Computed values

- La5Sb3 in P63/mcm, on the lattice of La5Pb3: r2SCAN (remark: without LO-TO splitting) highest-frequency Γ mode without LO–TO splitting 137 cm⁻¹
- trigonal HgZn2SeTe2 in P3m1: PBEsol+D3(BJ) (remark: without LO-TO splitting) highest-frequency Γ mode without LO–TO splitting 239 cm⁻¹
- rhombohedral ScBiGa2O6 in R3: SevenNet-0+D3(BJ) (machine-learned potential) (remark: without LO-TO splitting) highest-frequency Γ mode without LO–TO splitting 648 cm⁻¹
- trigonal Si3Ge2Sn in P3m1: LDA (remark: without LO-TO splitting) highest-frequency Γ mode without LO–TO splitting 474 cm⁻¹
- niobium disulfide, nanosheet, under an in-plane biaxial strain of +6%: PBE (remark: without LO-TO splitting) highest-frequency Γ mode without LO–TO splitting 357 cm⁻¹
- CdCl2-type nickel chloride, (0001)-plane biaxial strain: -3%, cell clamped out of plane: vdW-DF-C09 (remark: without LO-TO splitting) highest-frequency Γ mode without LO–TO splitting 287 cm⁻¹
- MgCdZnS3 in P3m1: SevenNet-l3i5 (machine-learned potential) (remark: without LO-TO splitting) highest-frequency Γ mode without LO–TO splitting 350 cm⁻¹
- monoclinic V4Pd2AlBi in Cm: PET-OMat-S (machine-learned potential) (remark: without LO-TO splitting) highest-frequency Γ mode without LO–TO splitting 302 cm⁻¹
- trigonal Ge3SSe2 in P-3m1: MACE-MPA-0 (machine-learned potential) (remark: without LO-TO splitting) highest-frequency Γ mode without LO–TO splitting 217 cm⁻¹
- trigonal Zn2SeTe in P3m1, shear strain of +1.5% between the [11-20] and [1-100] directions: PET-OMAD-S (machine-learned potential) (remark: without LO-TO splitting) highest-frequency Γ mode without LO–TO splitting 210 cm⁻¹
- Mg2Zn2TeSe3 in R3m: PBEsol (remark: without LO-TO splitting) highest-frequency Γ mode without LO–TO splitting 333 cm⁻¹
- hexagonal Ta4WN5 in P-6m2: PET-OMat-S (machine-learned potential) (remark: without LO-TO splitting) highest-frequency Γ mode without LO–TO splitting 607 cm⁻¹
- trigonal WGe2SiO8 in P3: SevenNet-0 (machine-learned potential) (remark: without LO-TO splitting) highest-frequency Γ mode without LO–TO splitting 1018 cm⁻¹
- hexagonal MgSc2C2 in P-6m2, (0001)-plane biaxial strain: +1%, cell clamped out of plane: PBE (remark: without LO-TO splitting) highest-frequency Γ mode without LO–TO splitting 574 cm⁻¹
- trigonal selenium in P3121: LDA (remark: without LO-TO splitting) highest-frequency Γ mode without LO–TO splitting 198 cm⁻¹; vs observed: highest zone-centre phonon 233 cm⁻¹ (trigonal, vibrational spectroscopy)
- Pb3Bi2 in P-3m1: PET-OMat-S (machine-learned potential) (remark: doubtful: it relaxed to a cell whose proportions differ from the given one's by over 8%; without LO-TO splitting) highest-frequency Γ mode without LO–TO splitting 83 cm⁻¹